Simulation summary

SnSi3 in P-4m2, under 1 GPa pressure
functional: r²SCAN
remark: without LO-TO splitting
ω_max(Γ): 466 cm^-1

Sr6SiGeO2 in Imm2, at 0.5 GPa
functional: PET-OMAD-S (machine-learned potential)
remark: without LO-TO splitting
ω_max(Γ): 359 cm^-1

Cs2TlInBr4 in P2/m
functional: PET-OMat-S (machine-learned potential)
remark: without LO-TO splitting
ω_max(Γ): 85 cm^-1

CSi2Ge2 in Cm
functional: PET-MAD-S 1.6 (machine-learned potential)
remark: without LO-TO splitting
ω_max(Γ): 742 cm^-1

YGe2NbO8 in I-4
functional: r²SCAN
remark: without LO-TO splitting
ω_max(Γ): 791 cm^-1

KSrTlCl6 in P312
functional: MACE-MPA-0 (machine-learned potential)
remark: without LO-TO splitting
ω_max(Γ): 232 cm^-1

Mg2YAu2 in I4/mmm
functional: GGA-PBEsol
remark: without LO-TO splitting
ω_max(Γ): 334 cm^-1

Mg2Cd3Se5 in R-3m, +1.8% shear deformation between [1-100] and [11-20]
functional: r²SCAN
remark: without LO-TO splitting
ω_max(Γ): 300 cm^-1

Mg6NiPtPd4 in I4/mmm, uniaxial [001] strain of +0.8%
functional: MACE-MPA-0 (machine-learned potential)
remark: doubtful: it relaxed to a cell whose proportions differ from the given one's by over 8%; without LO-TO splitting
ω_max(Γ): 281 cm^-1

CoNi2Ga3 in P4/mmm, under 6 GPa pressure
functional: r²SCAN
remark: without LO-TO splitting
ω_max(Γ): 254 cm^-1

Pb2Si3C4Ge in R3m, under 6 GPa pressure
functional: r²SCAN
remark: without LO-TO splitting
ω_max(Γ): 862 cm^-1

AgInGa in Ima2
functional: GGA-PBEsol
remark: without LO-TO splitting
ω_max(Γ): 205 cm^-1

Li2PdO2 in Immm
functional: GGA-PBEsol
remark: without LO-TO splitting
ω_max(Γ): 608 cm^-1

BeSe in P42/mnm
functional: GGA-PBEsol
remark: without LO-TO splitting
ω_max(Γ): 567 cm^-1
lab value: BeSe (F-43m): highest zone-centre phonon 501 cm⁻¹ (film, Raman scattering)

GaAl3N4 in P-43m, (001)-plane biaxial strain: +0.75%
functional: r²SCAN
remark: without LO-TO splitting
ω_max(Γ): 722 cm^-1

Hf2CrPd in Fm-3m
functional: PET-OMat-S (machine-learned potential)
remark: without LO-TO splitting
ω_max(Γ): 188 cm^-1